monoclinic RhSi (rhodium monosilicide) (No. 14)
functional: HSEsol
lattice parameter along the a axis: 4.546 Å
cell length b: 4.526 Å
unit-cell parameter c: 5.486 Å
lattice angle β: 115.92 degrees
expt.: a = 4.589, b = 4.573, c = 5.524 Å (powder, on the paper's own axes)

GaP (gallium monophosphide)
functional: r2SCAN meta-GGA
bulk modulus: 88 GPa
expt.: bulk modulus 88.2 GPa (300 K, from measured elastic constants)

Na2In2GeS6 (Cc)
functional: HSE06+D3
theoretical E_g (direct): 3.38 eV
expt.: band gap 3.17 eV (powder, 298 K, UV-vis diffuse reflectance)

orthorhombic Mg10Si3O14(OH)4 (No. 34)
functional: BEEF-vdW
volume: 9 Å^3/atom
expt.: volume 8.94 Å³/atom (diffraction)

beta-iron(II) sulphate
functional: PBE+U
heat of formation: -1.7 eV atom⁻¹
expt.: FeSO4 (phase not stated): formation enthalpy -928.4 kJ/mol (298 K)

delafossite LaCuO2 (R-3m)
functional: r2SCAN, harmonic
maximum Gamma-point phonon wavenumber with the LO-TO correction: 700 cm-1

orthorhombic molybdic anhydride
functional: HSEsol
remark: the highest polar mode's
TO phonon frequency at Γ: 1111 cm-1

orthorhombic Na2W2O7 (disodium ditungstate) (No. 64)
functional: HSE06, corrected for spin-orbit coupling
theoretical E_g (direct): 5.38 eV

zinc-blende copper monoiodide
functional: r2SCAN+D3
maximum Gamma-point phonon wavenumber with the LO-TO correction: 151 cm-1
ω_LO(Γ): 151 cm-1
expt.: zone-centre LO phonon 151 cm⁻¹ (zincblende, 40 K)

rock-salt samarium(II) sulfide, 4f electrons treated as valence
functional: DFT (PBE)
bulk modulus: 55 GPa
expt.: bulk modulus 47.6 GPa

NaGe3P3 (Pmc21)
functional: DFT-LDA
lattice parameter along the a axis: 3.585 Å
cell length b: 8.177 Å
unit-cell parameter c: 10.194 Å
expt.: a = 3.628, b = 8.407, c = 10.332 Å (93 K, diffraction, on the paper's own axes)

tetragonal TmAu2 (No. 139)
functional: revTPSS
volume: 20 Å^3/atom
expt.: volume 19.69 Å³/atom (diffraction)

monoclinic CuCd(SeO3)2 (No. 14)
functional: vdW-DF3-opt2
volume: 14 Å^3/atom
expt.: volume 14.13 Å³/atom (293 K, diffraction)

spinel iron thiochromite
functional: DFT-LDA
spin magnetic moment of Fe: 2.18 Bohr magnetons
spin magnetic moment of Cr: 2.14 Bohr magnetons
expt.: ordered moment 4.2 μB (powder, for Fe, neutron diffraction), ordered moment 2.9 μB (for Cr, at 4.2 K, by neutron diffraction, on a powder)

orthorhombic NdFeO3 (neodymium ferrite) (No. 62)
functional: BEEF-vdW
remark: 4f moments left out
spin magnetic moment of Fe: 3.64 Bohr magnetons
expt.: ordered moment 4.57 μB (for Fe, 43 K, neutron powder diffraction)

trirutile-type magnesium ditantalate
functional: r2SCAN0
remark: of the electrons alone, at long wavelengths
refractive index n: 2.04
linear birefringence: 0.0874
expt.: refractive index 2.18 (along c, direct focusing in a polarizing microscope)